According to r2SCAN+D3(BJ)-ATM, monoclinic ordered In0.4Ga0.6P0.4Sb0.6 (#8) has a volume of 27.0 Å³/atom.

According to PET-OMat-S (machine-learned potential), monoclinic Mo4CoNi3Ge4 (#6) has a volume of 13.6 Å³/atom.

According to DFT (r2SCAN), Sr3CaPd4Ag4 (Pmm2) has a volume of 21.4 Å³/atom.

According to MACE-MPA-0 (machine-learned potential), tetragonal HoCuAs2 (#129) has a volume of 18.8 Å³/atom. Experiment gives it a volume of 18.34 Å³/atom (diffraction).

At the DFT (PBEsol) level, trigonal Cs2MgCrH6 (#164) shows a volume of 16.9 Å³/atom.

At the SevenNet-0 (machine-learned potential) level, rhombohedral Ni2AuSn2Sb2 (#166) shows a volume of 20.7 Å³/atom.

According to EAM (force field), Ti2CoNi3Al10 (Amm2) (remark: doubtful: it relaxed to a cell whose proportions differ from the given one's by over 8%) has a volume of 15.5 Å³/atom.

At the MACE-MPA-0 (machine-learned potential) level, rhombohedral Ti3Nb3Pt2 (#155) shows a volume of 16.7 Å³/atom.

At the MACE-MPA-0 (machine-learned potential) level, tetragonal Mn2Hg5 (#127) shows a volume of 22.0 Å³/atom. Experiment gives it a volume of 20.39 Å³/atom (diffraction).

At the DFT (PBEsol) level, monoclinic Li3Tl2Br5 (#12) shows a volume of 26.6 Å³/atom.

At the DFT-LDA level, tetragonal Ir2Rh (#139) shows a volume of 13.6 Å³/atom.

According to PET-MAD-S 1.6 (machine-learned potential), tetragonal Ti2RuSi2 (#127) has a volume of 14.4 Å³/atom.